When InAs (P63mc) is measured, the highest zone-centre phonon is 217.2 cm⁻¹ (nanostructure, 78 K, Raman scattering). PBEsol predicts that wurtzite InAs in P6_3mc, no. 186 (remark: without LO-TO splitting) has an ω_max(Γ) of 210 cm-1. r2SCAN+rVV10 predicts that Ni3GeO4 in Cm (+1% uniaxial strain along [001]) has a magnetic moment of 0.8 Bohr magnetons per atom. LDA gives tetragonal GeS2 in I-42d, no. 122 a frequency of the lowest Γ-point optical mode (negative values denote imaginary frequencies) of 91.38 cm-1 and an average high-frequency dielectric constant of 6.700. r2SCAN predicts that Pb2TiZrO6 in Fm-3m, no. 225 has a ΔE_f of -2.6 eV/atom. revPBE gives SnTiC2 in R-3m, no. 166 a density of states within about 0.2 eV of the Fermi energy of 0.224 states/eV per atom and a mean carrier speed at the Fermi energy of 4.945 10⁵ m/s. Tersoff (force field) gives ZnO ([11-20] axis strained uniaxially by -0.5%) an E_strain of 0.138 meV per atom and a uniaxial normal stress (compression negative) of -0.790 GPa. PBEsol+D3(BJ) predicts that ordered CdTe0.5Se0.5 in P-4m2, no. 115 (ε_biax = -3.6% in the (110) plane) has a theoretical min. direct gap of 0.261 eV. LDA gives GaBAsP in R3m, no. 160 ([1-100] axis strained uniaxially by -0.75%) (remark: without LO-TO splitting) an ω_max(Γ) of 727 cm-1. AM05 gives ZrNiSi4 in P2/c, no. 13 (remark: doubtful: it includes the strain energy of another functional's geometry) a ΔE_f of -0.4 eV/atom. PBE gives LuSc2N3 in Immm, no. 71 (uniaxial ε_[001] = +2.4%, ε_⊥ = 0) (remark: doubtful) an E_strain of 7.886 meV per atom. PBE gives Co6B2Pb5 in P-62m, no. 189 a ΔE_f of 0.2 eV/atom. Experimentally, unstrained SiC (P3m1) has a volume of 10.34 Å³/atom (diffraction). PBEsol predicts that 19H-SiC in P3m1 (+0.75% biaxial strain in the (11-20) plane) has an average volume per atom of 10 Å³/atom. PBEsol predicts that K2GaBO4 in F-43m (at 2.5 GPa) has an average volume per atom of 13 Å³/atom. PBEsol gives Cr2NF in R-3m, no. 166 (remark: doubtful) an average volume per atom of 10 Å³/atom. r2SCAN gives Ba2LaNbO6 in C2/m, no. 12 (-3.6% biaxial strain in (001), no Poisson relaxation) (remark: without LO-TO splitting) an ω_max(Γ) of 820 cm-1. PBE+D4 gives Ba2AuInCl8 in P4mm (at 0.5 GPa) (remark: doubtful) a density of states within about 0.4 eV of the Fermi energy of 0.119 states/eV per atom. Measurements on CaCl2 (Pnnm) find a refractive index of 1.605 (hydrophilite, at 589 nm). PBEsol gives orthorhombic CaCl2 in Pnnm a frequency of the lowest Γ-point optical mode (negative values denote imaginary frequencies) of 45.41 cm-1, an average high-frequency dielectric constant of 2.891 and a directionally averaged long-wavelength refractive index of 1.700. In experiments on SnFCl (Pnma), the volume is 22.59 Å³/atom (diffraction). PW91 predicts that SnFCl in P4/nmm has an average volume per atom of 20 Å³/atom. PBE gives ordered FeSe0.5S0.5 in P-6m2, no. 187 (same cell size and shape as Ti2SeS) (remark: without LO-TO splitting) an ω_max(Γ) of 223 cm-1. As measured, Ni (Fm-3m) has a volume of 10.94 Å³/atom (293 K, diffraction). PBEsol predicts that Ni has an average volume per atom of 10 Å³/atom. LDA gives 1T-PtSe2 in P-3m1, no. 164 (at 1.5 GPa) a frequency of the lowest Γ-point optical mode (negative values denote imaginary frequencies) of 165.8 cm-1. PBE gives Sc2RuBiO6 in R3, no. 146 (ε_biax = -0.75% in the (0001) plane) a strain perpendicular to the (0001) plane of 1.007 %. PBE predicts that NaSr2LaTi4O12 in P-42m (+1.6% biaxial strain in the (001) plane) has a theoretical energy gap of 1.8 eV. PBE predicts that AgInO2 in P4/mmm, no. 123 has a ρ of 4.376 g/cc, a mean NN distance of 2.215 angstrom, a cell length a of 4.430 angstrom and an average of the 4 shortest interatomic distances from the Ag site of 2.215 angstrom.